Simulation summary

compound  space group  case  lab value  functional  cell volume per atom [Å³/atom]
wurtzite BP  P63mc, #186  -0.5% biaxial strain in the (0001) plane  unstrained BP (F-43m): volume = 11.77 Å³/atom (diffraction)  GFN1-xTB (tight binding)  12
tetragonal Al3NAs2  I-4m2, #119  -  -  DFT (PBE)  18
orthorhombic Pb11Bi  Pmm2, #25  +1.6% uniaxial strain along [001]  -  SCAN  31
rock salt TiN  -  -  volume = 9.49 Å³/atom (diffraction)  BLYP  10
heazlewoodite (Ni3S2)  -  -  volume = 13.60 Å³/atom (diffraction)  PET-OMAD-S (machine-learned potential)  13
rhombohedral ordered PbS0.5Se0.5  R-3m, #166  -  -  DFT (PBE)  29
orthorhombic Cu2S  Cmcm, #63  -  Cu2S (P43212): volume = 15.02 Å³/atom (diffraction)  PBEsol+U  16
In3GaAl2N6  Cm  +2% biaxial strain in the (100) plane  -  DFT (PBE)  14
rhombohedral ordered Sn0.1Ge0.1Si0.8  R3m, #160  +1.5% biaxial strain in the (0001) plane  -  GFN1-xTB (tight binding)  24
CoNi2Si6  P-3m1  -0.75% biaxial strain in the (0001) plane  -  DFT (PBE)  13
Si6CGe5  P3m1  -  -  DFT (PBEsol)  20
cubic δ-Bi2O3  -  -  volume = 16.19 Å³/atom (diffraction)  TPSS  17